At the MACE-MPA-0 (machine-learned potential) level, trigonal Sr3Ga3Ge2NbO14 (space group #150) shows a volume of 14 Å³/atom.

According to r2SCAN, tetragonal zirconium titanium oxide (Zr3TiO8) (space group #121) has a volume of 11 Å³/atom.

According to r2SCAN, hexagonal cerium cobalt boride (CeCo3B2) (space group #191) has a volume of 11 Å³/atom. Measurements on it find a volume of 11.23 Å³/atom (diffraction).

According to r2SCAN-L, hexagonal molybdenum chromium aluminum nitride (Mo4CrAlN2) (space group #187) has a volume of 13 Å³/atom.

According to r2SCAN, monoclinic RbSeO2F (space group #11) has a volume of 20 Å³/atom.

According to PBEsol, tetragonal intermetallic Pt2Ti3Al5 (space group #123) has a volume of 15 Å³/atom.

According to PBEsol, rhombohedral lithium bismuth niobium oxide (LiBi2NbO6) (space group #146) (R3 ordering, 71% unlike pairs) (remark: doubtful: a label or description may not fit the structure that was computed) has a volume of 13 Å³/atom.

At the HSE06+D3(BJ) level, monoclinic lutetium bromide (Lu2Br5) (space group #11) (+1.5% uniaxial strain parallel to [010]) shows a volume of 27 Å³/atom.

At the PBEsol level, tetragonal yttrium iron iridium silicide (YFeIrSi2) (space group #119) ((001) plane strained biaxially by +1%) shows a volume of 16 Å³/atom.

At the PBEsol level, monoclinic Hg2Zn3MgS2Se4 (space group #8) shows a volume of 24 Å³/atom.

According to MACE-MPA-0 (machine-learned potential), Ru2Sb3 (space group R-3c) has a volume of 22 Å³/atom.

At the PET-OMat-S (machine-learned potential) level, trigonal cesium potassium zinc antimonide (CsKZn2Sb2) (space group #164) shows a volume of 35 Å³/atom.